DFT results

- hexagonal CsMgCl3 (P63/mmc), +1% biaxial strain in the (0001) plane, other dimensions held: DFT-PBE calculated Eg (direct) 5.051 eV [measured: unstrained CsMgCl3 (P63/mmc): band gap 8.5 eV]
- SnZn3O4 (Cm): DFT (LDA) calculated Eg (direct) 1.493 eV
- BaPbZr₂O₆ (Amm2), ε_biax = -2.4% in the (001) plane: WC calculated Eg (direct) 3.371 eV
- In₃Al₂P₅ (R3m): HSE03 calculated Eg (direct) 1.822 eV [measured: In3Al2P5 (alloy, P63mc): band gap 2.23 eV (nanostructure, 300 K, photoluminescence)]